* trigonal InAl5N5P in P3m1: MACE-MPA-0 (machine-learned potential) ΔH_f -0.96 eV per atom
* rhombohedral ordered CdS0.2Te0.8 in R3m: DFT-PBE (remark: doubtful: the gap is so narrow that the bands may be inverted) hole effective mass (harmonic mean over directions) 0.123 mₑ
* Cu2O in Pn-3m, +2.4% biaxial strain in the (001) plane: MS2 electron effective mass 0.97 mₑ [experiment: unstrained Cu2O (cuprite, Pn-3m): electron mass 0.99 m_e (polaron mass, uncorrected)]
* ZnB4Ge in Pmmm, at 3 GPa: DFT-PBEsol average DOS within approximately ±0.2 eV of the Fermi level 0.207 states/eV per atom
* tetragonal HfZrGeTiO8 in I-4: SevenNet-0+D3(BJ) (machine-learned potential) G_Hill 54.60 GPa, VRH Young's modulus 150.8 GPa, stiffness matrix element C11 353.4 GPa, stiffness matrix element C12 176.5 GPa, stiffness matrix element C13 133.0 GPa, stiffness matrix element C33 317.6 GPa
* HfSe2, sheet: DFT-PBE conduction band minimum below the vacuum level 5.55 eV
* monoclinic ordered GeS0.5Se1.5 in C2: DFT-PBEsol (remark: doubtful) hole effective mass (harmonic mean over directions) 1.256 mₑ
* ordered In0.5Ga0.5S0.25Se0.75, 2D sheet: DFT-PBE (remark: doubtful) conduction band minimum below the vacuum level 4.15 eV
* rhombohedral ordered In0.5Ga0.5S in R3m: PBE+D3(BJ) stiffness matrix element C13 11.42 GPa, stiffness matrix element C33 37.62 GPa, stiffness matrix element C44 11.68 GPa
* Bi6Te5Se in P3m1, -2% uniaxial strain along [1-100]: PBE+D3(BJ) volume per atom 32.7 Å3/atom
* PtPdS4, 2D sheet, in-plane ε_xx = ε_yy = -3%: PET-MAD-S 1.6 (machine-learned potential) strain energy per atom 17.43 meV per atom, average in-plane stress σ_2D (+ tensile, − compressive) -2.764 N/m
* orthorhombic ordered Cd0.75Hg0.25S in Cmmm: PET-OMat-S (machine-learned potential) ΔH_f -0.37 eV per atom
* zinc-blende niobium nitride in F-43m: DFT (LDA) (remark: without LO-TO splitting) highest optical phonon frequency at Γ 468 cm-1
* trigonal ordered In0.5Al0.5N in P3m1: DFT-PBEsol theoretical smallest direct gap 0.632 eV [experiment: In0.5Al0.5N (alloy, wurtzite, P63mc): optical gap 2.56 eV (film, sputtered on sapphire, degenerate n-type 10^20-10^21 cm-3, Burstein-Moss shifted)]
* trigonal Zn2GeTe3 in P3m1: rev-vdW-DF2 lattice parameter a 4.328 Å, unit-cell edge length c 11.72 Å, crystal density 5.120 g/cc, mean distance to the closest neighbouring atom 2.691 Å
* 8H-silicon carbide in P6_3mc, -0.5% axial strain in the [1-100] direction: DFT-PBE mean lateral strain ε_lat 0.072 %
* orthorhombic ordered MgZr0.5Ti0.5O3 in Amm2: DFT-PBEsol (remark: doubtful) hole effective mass (harmonic mean over directions) 1.583 mₑ
* CdI2-type magnesium iodide: PET-OMAD-S+D3(BJ) (machine-learned potential) (remark: without LO-TO splitting) highest optical phonon frequency at Γ 269 cm-1
* tetragonal ZnPbO2 in P4mm: MACE-MPA-0 (machine-learned potential) volume per atom 18.4 Å3/atom
* pyrochlore yttrium pyrogermanate, +2.4% axial strain in the [111] direction: DFT-r2SCAN lattice parameter a 9.965 Å, crystal density 5.844 g/cc, mean distance to the closest neighbouring atom 1.978 Å, shortest Ge–neighbor distance in the first coordination shell 1.902 Å, maximum first-shell bond length around germanium 1.952 Å, mean lateral strain ε_lat -0.617 %
* Nb2W2S7Se in Pm, -3.6% uniaxial strain along [100], other dimensions held: PBE+D3(BJ) mean distance to the closest neighbouring atom 2.417 Å, shortest Se–neighbor distance in the first coordination shell 2.520 Å, maximum first-shell bond length around selenium 2.567 Å
* monoclinic AuAg3Sn4 in C2/m: MACE-MPA-0 (machine-learned potential) (remark: without LO-TO splitting) highest optical phonon frequency at Γ 155 cm-1
* orthorhombic ZrO2 (zirconium dioxide) in Pnma, constrained to the TiO2 lattice: B3LYP theoretical energy gap 6.49 eV [experiment: unstrained ZrO2 (P21/c): band gap 5.5 eV]
* tetragonal ordered Hf0.75Zr0.25O2 in P-42m, -2% axial strain in the [001] direction: PET-OMat-S+D3(BJ) (machine-learned potential) strain energy per atom 4.119 meV per atom, stress along the uniaxial loading direction (positive for tension) -6.175 GPa